First-principles data

r2SCAN+U gives LiNiMnO₄ [Imma, No. 74] a site-resolved magnetic moment (Ni) of 1.02 μB and a site-resolved magnetic moment (Mn) of 2.64 μB.
r2SCAN shifted to the HSE06 gap predicts that Pa2AmO7 [R-3m] has a n_o(589 nm) of 2.35 and a c-axis refractive index at 589 nm of 2.52.
In experiments on Zn2VN3 (alloy, P63mc), the band gap is 2.15 eV (film, optical transmittance edge). HSE06 hybrid DFT gives Zn2VN3 [Cmc21] a calculated direct gap E_g^dir of 2.53 eV and a calculated band-gap energy (incl. SOC) of 2.34 eV.
r2SCAN meta-GGA gives Sc₂AlGe [P2₁/m, No. 11] an E_f of -0.7 eV/atom.